DFT results

Formula & Space group & System & Method & Remark & Result & expt. \\
\hline
K2LiVO4 & C2/m, monoclinic & - & r2SCAN & - & mean atomic volume 15 Å3/atom & volume = 15.24 Å³/atom (diffraction) \\
B1 PbTe & - & - & r²SCAN+rVV10 & - & κ_L along the highest-κ direction at 300 K (r2SCAN, BTE) 1.86 W/m-K & - \\
CaAgAs & P-62m, hexagonal & - & r2SCAN & - & daylight transmittance at a film thickness of 10 nm 34 %; localised surface plasmon Q factor (−ε_1/ε_2) for 300 nm light 0.0369; R at 300 nm 46 %; polarization-dependent reflectance difference (300 nm) 8 points & - \\
ThCr2Si2-type LaCo2Si2 & I4/mmm & - & r2SCAN & - & solar absorptivity of a planar surface 50 %; daylight transmittance at a film thickness of 200 nm 0.00 %; localised surface plasmon Q factor (−ε_1/ε_2) for 555 nm light 0.00; R at 555 nm 44 % & - \\
ZnIn2Te4 & I-4, tetragonal & - & r²SCAN+rVV10 & - & formation energy per atom -0.5 eV per atom & - \\
Y2Co3Al9 & Cmcm & - & r2SCAN & - & mean atomic volume 16 Å3/atom & volume = 15.83 Å³/atom (diffraction) \\
Sc4GaTe & Pnma & (100) surface & r2SCAN & - & work function Φ 2.8 eV & - \\
DyFe2Al & P-3m1, trigonal & - & r²SCAN+DMFT at 600 K with a fixed double counting, paramagnetic, with an assumed rate for phonons & - & electrical resistivity at 600 K from dynamical mean-field theory 151 μΩ cm; DMFT thermopower in the paramagnetic state at 600 K -2 μV K⁻¹ & - \\
BaAgO2 & P4/mmm & (201) surface & r2SCAN & - & work function Φ 3.9 eV & - \\
Ac4N3 & R-3m, rhombohedral & - & r2SCAN & - & net magnetic moment μ 0.0 μB per atom & - \\
alpha-Fe & - & - & r²SCAN, with independent particles & - & k (film, λ = 193 nm) 1.54; film refractive index at 193 nm 0.81; thickness giving an optical density (OD) of 3 at a wavelength of 193 nm 74 nm & - \\
rutile (TiO2) & - & - & r²SCAN+rVV10 & - & compression modulus 241 GPa & bulk modulus = 203 GPa (rutile, isothermal, pressure derivative assumed 4, static compression) \\
francisite-type YCu3O2(SeO3)2Cl & - & - & r²SCAN+U & the magnetic order is undecided & net magnetic moment μ 0.2 μB per atom & - \\
Ba2Ag2Se3 & C2/m, monoclinic & - & HSE06 & - & calculated smallest direct band-gap energy E_g,dir 1.86 eV & - \\
MnCo5Ga6 & P4/mmm, tetragonal & - & r2SCAN & - & shear modulus μ 78 GPa; Young's modulus 201 GPa & - \\
CrB-type HfAl & Cmcm, orthorhombic & (001) face & r2SCAN & - & work function Φ 3.9 eV & - \\
chalcopyrite MgSiP2 & - & (103) face & r²SCAN+rVV10 & - & surface formation energy 1.1 J/m^2 & - \\
SrLa2Te4 & I-42d, tetragonal & - & strained cells' stresses (r²SCAN+rVV10) & - & P-wave modulus M as provided to AMSET 85 GPa & - \\
Ti3PtN & Cmcm, orthorhombic & - & r2SCAN & - & net magnetic moment μ 0.0 μB per atom & - \\
Sc4In2O9 & P-3c1, trigonal & - & HSE06 & - & mean atomic volume 12 Å3/atom & - \\
CuPt-ordered Ga2AsP & R3m, rhombohedral & - & HSE06 & - & mean atomic volume 22 Å3/atom & - \\
Sc6Zr2N & C2/c, monoclinic & (010) face & r2SCAN & - & work function Φ 3.2 eV & - \\
wurtzite-derived MgGeN2 & - & - & r²SCAN+rVV10 & - & mean atomic volume 12 Å3/atom & - \\
La2(CN2)3 & C2/m, monoclinic & - & r2SCAN & - & mean sound velocity (Debye average) 2.92 km/s; maximum sound velocity over all directions 8.41 km/s; lowest elastic wave velocity along any direction 2.05 km/s; longitudinal acoustic impedance of the polycrystalline aggregate 22.7 MRayl; Cahill–Watson–Pohl κ_L,min at T = 300 K 0.90 W/m-K & - \\
Hg4CdSe5 & I-4m2, tetragonal & - & HSEsol & - & formation energy per atom -0.4 eV per atom & - \\
V3B2 & P4/mbm, tetragonal & (201) face & r2SCAN & - & work function Φ 4.5 eV & - \\
Ti3GeO8 & P2/m, monoclinic & - & r²SCAN with the gap of HSE06, with independent particles & - & k (film, λ = 193 nm) 1.23; film refractive index at 193 nm 1.83 & - \\
LaI2Br & Cmc21 & (011) surface & r²SCAN+rVV10 & - & surface formation energy 0.2 J/m^2 & - \\
Ba3Sn2 & P43212, tetragonal & - & Boltzmann equation in r²SCAN & - & proportion of κ_L due to wave-like phonon tunnelling at 300 K (Boltzmann equation, r2SCAN) 19.00 %; r2SCAN Boltzmann-transport lattice thermal conductivity anisotropy (highest/lowest direction) at 300 K 1.02; minimum over directions of the lattice thermal conductivity κ_l at 300 K from r2SCAN Boltzmann transport 0.70 W/m-K; mean relative phonon linewidth at 300 K (BTE, r2SCAN) 2.10 %; average κ_L at 300 K (BTE, r2SCAN) 0.72 W/m-K; r²SCAN κ_l,avg at T = 300 K and grain size d = 50 nm 0.5 W/m-K & - \\
AgCd2AlS4 & Pmn21, orthorhombic & temperature: 600, bands: hse06, carriers: holes, doping: 19 & r²SCAN's bands fitted to HSE06's (with spin-orbit coupling) & - & bandgap of the input band structure (HSE06 with SOC) 2.64 eV & - \\
TiV2C2 & Immm, orthorhombic & (010) face & r2SCAN & - & work function Φ 4.0 eV & - \\
Gd2SnI2 & P-3m1, trigonal & - & r²SCAN+rVV10 & - & theoretical density 6.34 g cm⁻³; signed distance to the hull of all other phases (positive above) -10 meV atom⁻¹; E_coh 4.27 eV per atom & - \\